Calculated properties

Task: estimate the hybrid DFT (HSE06) result for Hf2WAl2Ga (C2/m).
Answer: calculated band gap 0.0 eV

Q: What does DFT (r2SCAN) give for Co2 Ge1 Y1 (Cmcm, no. 63)?
A: The density of states within about 0.4 eV of the Fermi level is 0.575 states/eV per atom, the spin polarisation near the Fermi level is -17.92 % and the largest spin moment on one atom is 1.395 μB.

Task: estimate the hybrid DFT (HSE06) result for wurtzite GaP (P63mc).
Answer: electron effective mass 0.19 electron masses
In the lab, GaP (F-43m) shows an electron mass of 0.25 m_e (n-type, cyclotron mass, B along [100], pulsed-field cyclotron resonance).

Q: What does hybrid DFT (HSE06) give for Cd1 Hg1 Se2 Sn2 (Pmma, no. 51) ((2,2) superlattice)?
A: The calculated band gap is 0.0 eV.

Task: estimate the hybrid DFT (HSE06) result for YNi2SiGe (Pma2) (2 + 2 superlattice).
Answer: calculated band gap 0.0 eV

Q: What does DFT (r2SCAN) give for Fe2 Ga1 (P-3m1, no. 164)?
A: The formation energy is -0.1 eV per atom.

Q: What does hybrid DFT (HSE06) give for SrC2 (C2/m)?
A: The volume is 19 Å³ per atom.
Experiment gives SrC2 (I4/mmm) a volume of 19.09 Å³/atom (diffraction).

Task: estimate the PET-OMat-S (machine-learned potential) result for Co2 Ge2 Mo1 Pd1 (P4mm, no. 99).
Answer: volume 14 Å³ per atom

Task: estimate the DFT (PBEsol) result for O4 V1 W1 (Pmn21, no. 31) ((2,2) superlattice).
Answer: density of states within about 0.4 eV of the Fermi level 0.460 states/eV per atom, spin polarisation near the Fermi level 33.41 % and largest spin moment on one atom 1.148 μB

Task: estimate the DFT (PBEsol) result for Al1 B1 Ga2 P3 Sb1 (P3m1, no. 156) ((1,1) superlattice).
Answer: volume 20 Å³ per atom

Q: What does DFT (r2SCAN) give for ordered PdAl0.5Ga0.5 (P4/mmm, no. 123) ((1,1) superlattice)?
A: The bulk modulus is 163 GPa.

Q: What does MVS give for S1 Se1 Sn1 (P3m1, no. 156) ((4,4) superlattice)?
A: The hole mass (harmonic mean over directions) is 0.578 m_e.

Q: What does DFT (PBEsol) give for TaVCo2Ni2Si6 (Pm) (2 + 2 superlattice)?
A: The density of states within about 0.4 eV of the Fermi level is 0.303 states/eV per atom.

Task: estimate the DFT (r2SCAN) result for Eu4As2O (I4/mmm).
Answer: density of states within about 0.4 eV of the Fermi level 1.752 states/eV per atom, spin polarisation near the Fermi level 99.39 % and largest spin moment on one atom 6.592 μB

Task: estimate the PET-OMat-S (machine-learned potential) result for Co1 Ir1 Nb2 Si2 (P-4m2, no. 115) ((1,1) superlattice).
Answer: volume 16 Å³ per atom

Q: What does PBEsol+DMFT give for Co1 Pd6 Zn1 (P-3m1, no. 164) ((2,2) superlattice)?
A: The largest lasting moment of a d shell in the paramagnet is 1.872 μB and the largest instantaneous moment of a d shell is 1.999 μB.

Q: What does PET-OMAD-S (machine-learned potential) give for BaPb2 (P-3m1)?
A: The elastic constant C44 is 21.96 GPa, the Poisson's ratio (Hill average) is 0.298, the longitudinal speed of sound in a polycrystal is 2.387 km/s, the transverse speed of sound in a polycrystal is 1.280 km/s and the elastic Debye temperature is 128.3 K.

Task: estimate the r2SCAN+rVV10 result for Ir4CoPtNi2 (P-4m2) (2 + 2 superlattice).
Answer: density of states within about 0.4 eV of the Fermi level 1.169 states/eV per atom

Task: estimate the DFT (r2SCAN) result for Nb5V5Cr2 (Pmmm) (1 + 1 superlattice).
Answer: density of states within about 0.4 eV of the Fermi level 1.254 states/eV per atom

Q: What does DFT-LDA give for Sb2 Sr1 (P21/m, no. 11) (remark: doubtful: it includes the strain energy of another functional's geometry)?
A: The formation energy is -0.7 eV per atom.

Task: estimate the DFT (PBEsol) result for Au2 Sc1 Ti1 (Pmm2, no. 25) ((1,1) superlattice).
Answer: density 11.52 g/cm³, mean distance to the nearest neighbour 2.807 Å, lattice constant a 3.077 Å, lattice constant b 4.642 Å, lattice constant c 4.912 Å and mean distance from Ti to its 12 nearest neighbours 2.938 Å

Task: estimate the PET-OMat-S (machine-learned potential) result for Au8CuAgIn2 (Pmmm) (1 + 1 superlattice).
Answer: formation energy -0.1 eV per atom

Q: What does DFT (r2SCAN) give for Mg2TaPt3 (P4/mmm)?
A: The volume is 16 Å³ per atom.

Task: estimate the PET-OMat-S (machine-learned potential) result for AgAuZnGeTe4 (I-4) (1 + 1 superlattice).
Answer: volume 31 Å³ per atom